BiY3O4Se2 (space group Amm2, No. 38); PBEsol; lattice constant a: 5.385 Å; lattice constant b: 5.389 Å; lattice constant c: 11.97 Å; density: 6.669 g/cm³; mean distance to the nearest neighbour: 2.417 Å; mean distance from Se to its 20 nearest neighbours: 3.485 Å
In2MnO4 (space group I4_1/amd, No. 141); r²SCAN; lattice constant a: 6.386 Å; lattice constant c: 9.031 Å
ZnSeO4 (space group P2/c, No. 13); PBE; lattice constant a: 4.685 Å; lattice constant b: 5.625 Å; lattice constant c: 4.851 Å; density: 5.443 g/cm³; mean distance to the nearest neighbour: 1.821 Å; β of the conventional cell: 96.03 °
L12 FePd3 (space group Pm-3m, No. 221); PBEsol; lattice constant a: 3.832 Å; density: 11.07 g/cm³; mean distance to the nearest neighbour: 2.710 Å; shortest distance between two atoms: 2.710 Å; vs lab value: a = 3.851 Å (cP4, L1_2 type)
MgZnO2 (space group P3m1); PBEsol; lattice constant a: 3.230 Å; lattice constant c: 15.78 Å
MoHfSi (space group Pnma, No. 62); PBEsol; lattice constant a: 6.904 Å; lattice constant b: 3.455 Å; lattice constant c: 8.133 Å
FeCoPtNi (space group Pmmm), Al substituting for Ni, 25% Al; PBEsol; lattice constant a: 3.608 Å; lattice constant b: 3.566 Å; lattice constant c: 3.758 Å; mean distance from the doped site to its 12 nearest neighbours: 2.607 Å; change in volume per atom: 1.500 %
α-Si3N4, O dopant on a N site (site 2 of 4), 1 in 16; PBE; lattice constant a: 7.882 Å; lattice constant c: 5.647 Å; mean distance from the doped site to its 3 nearest neighbours: 1.834 Å; change in volume per atom: 1.467 %
AlGaP2 (space group P-4m2); PBE; lattice constant a: 3.896 Å; lattice constant c: 5.502 Å
MoHfLi2O6 (space group R3, No. 146), Nb dopant on a Mo site, 1 in 4; PBEsol; lattice constant a: 5.156 Å; lattice constant c: 13.86 Å; mean distance from the doped site to its 6 nearest neighbours: 1.984 Å; change in volume per atom: 0.875 %
Sn2GeSiO8 (space group Cmm2, No. 35); PBE; lattice constant a: 6.485 Å; lattice constant b: 6.501 Å; lattice constant c: 6.059 Å
Al3CuNi (space group P3m1, No. 156), Ge dopant on an Al site (next to 6 Al, 2 Cu and 3 Ni), 1 in 18; PBE; lattice constant a: 4.115 Å; lattice constant c: 4.913 Å; mean distance from the doped site to its 11 nearest neighbours: 2.698 Å; change in volume per atom: 0.088 %
Pb2Mg (space group P-6m2, No. 187), Sb dopant on a Pb site (next to 6 Mg and 6 Pb), 1 in 16; PBEsol; lattice constant a: 3.483 Å; lattice constant c: 15.54 Å; mean distance from the doped site to its 12 nearest neighbours: 3.314 Å; change in volume per atom: -0.498 %
Sn9Si (space group Cm, No. 8); PBEsol; lattice constant a: 7.875 Å; lattice constant b: 4.547 Å; lattice constant c: 18.78 Å
cubic InAgCs2Cl6; r²SCAN; lattice constant a: 10.51 Å; density: 4.009 g/cm³; mean distance to the nearest neighbour: 2.792 Å; mean distance from Cl to its 2 nearest neighbours: 2.628 Å; vs lab value: a = 10.47 Å (cubic double perovskite (elpasolite), 300 K, powder XRD)
GaAs (space group I-4m2, No. 119), under -3% of biaxial strain in the (001) plane; PBEsol; lattice constant a: 3.883 Å
PbBr2 (space group R-3m, No. 166); rVV10; lattice constant a: 4.472 Å; lattice constant c: 18.55 Å; density: 5.691 g/cm³; mean distance to the nearest neighbour: 3.083 Å; mean spacing of the layers: 6.183 Å; vs lab value: PbBr2 (Pnma): density 6.66 g/cm³ (given as specific gravity)
MoSnS4 (space group C2/m, No. 12); PBE+D3(BJ); lattice constant a: 23.80 Å; lattice constant b: 3.338 Å; lattice constant c: 6.220 Å; density: 4.746 g/cm³; mean distance to the nearest neighbour: 2.441 Å; β of the conventional cell: 103.8 °
SiC7 (space group P-42m, No. 111), H dopant on a C site (site 1 of 3), under +0.8% of biaxial strain in the (001) plane, 1 in 28; PBE; lattice constant a: 3.842 Å; lattice constant c: 3.760 Å; mean distance from the doped site to its 4 nearest neighbours: 1.757 Å; change in volume per atom: -1.051 %
Zr2CN (space group R-3m), B substituting for C, 25% B; PBEsol; lattice constant a: 3.280 Å; lattice constant c: 16.06 Å; mean distance from the doped site to its 6 nearest neighbours: 2.333 Å; change in volume per atom: 1.425 %
Ti2CrN3 (space group Immm), Bi substituting for Ti, 25% Bi; PBEsol; lattice constant a: 3.085 Å; lattice constant b: 4.345 Å; lattice constant c: 9.194 Å; mean distance from the doped site to its 6 nearest neighbours: 2.336 Å; change in volume per atom: 14.19 %
gamma-MgH2 (space group Pbcn); r²SCAN; lattice constant a: 4.463 Å; lattice constant b: 5.388 Å; lattice constant c: 4.892 Å; vs lab value: a = 4.521, b = 5.438, c = 4.934 Å (295 K, powder diffraction, on the paper's own axes)
PtRh (space group P4/mmm, No. 123); PBEsol; lattice constant a: 2.728 Å; lattice constant c: 3.852 Å; density: 17.26 g/cm³; mean distance to the nearest neighbour: 2.726 Å; shortest distance between two atoms: 2.726 Å
AlCuCo (space group F-43m, No. 216); r²SCAN; lattice constant a: 5.541 Å